Simulation summary

compound; space group; theory; bulk modulus K [GPa]; experiment
Mn4GaAl5; C2/m, #12; r2SCAN; 92; -
Sc3AsS2; P-3m1, #164; r2SCAN; 99; -
monoclinic indium vanadate; C2/m, #12; r2SCAN; 131; InVO4 (Cmcm): bulk modulus = 69 GPa (powder, synchrotron X-ray diffraction in a diamond-anvil cell)
BaMg2P2; P-3m1, #164; r2SCAN; 55; -
Mg2Pd7Hg3; I4/mmm; r2SCAN; 133; -
HfZrCu2Ga2; P-6m2, #187; r2SCAN; 136; -
FeTiO3 (iron(II) titanate); Cc, #9; r2SCAN+U; 180; FeTiO3 (ilmenite, R-3): bulk modulus = 177 GPa (single crystal, isothermal, K' assumed 4, diamond anvil cell XRD)
Ga4SiSb2Te; I-42m; r2SCAN+rVV10; 57; -
HgIn4Te3; P2/c; r2SCAN+rVV10; 40; -
BaGe2O5 (barium digermanate); Cmce, #64; r2SCAN+rVV10; 122; -
Sc4GeSe2; Cmcm, #63; r2SCAN; 83; -
Fe3CoGa; Cm, #8; r2SCAN; 165; -
Pd8InGe2; Immm, #71; r2SCAN; 162; -
Zn2InSe4; I-4; r2SCAN+rVV10; 40; -
Mg4CdSe5; P3m1, #156; r2SCAN+rVV10; 51; -
Lu2C; R-3m, #166; r2SCAN; 77; -
EuAl2S4; Cccm; r2SCAN; 41; -
ThBN; Cmcm, #63; r2SCAN; 197; -
Ti4InC2; Cmcm, #63; r2SCAN; 164; -
Tb3Al; Pm-3m, #221; r2SCAN; 51; -
Nb3Ni2Si; Fd-3m, #227; PBEsol; 203; -
GeBrF; Pnma, #62; r2SCAN+rVV10; 16; -
NiAs-type manganese antimonide; -; r2SCAN; 54; -
Ba3Pd2Hg3; Cmcm, #63; r2SCAN; 37; -
Gd3Sc2Ga3O12; Ia-3d; r2SCAN; 163; -
AuGaSn; P4/nmm, #129; r2SCAN+rVV10; 84; -
Al6C3N2; R-3m, #166; r2SCAN+rVV10; 179; -
Sc3IrO6; R-3, #148; r2SCAN; 197; -
Ni2FeSbO6; R3, #146; r2SCAN+U; 189; -
Ti2Ni-type Hf2Co; -; r2SCAN; 142; -
Cu3Mg(OH)6Cl2; P-3m1, #164; r2SCAN+U; 48; -
Nb4NiBi2; I4/mcm, #140; r2SCAN; 114; -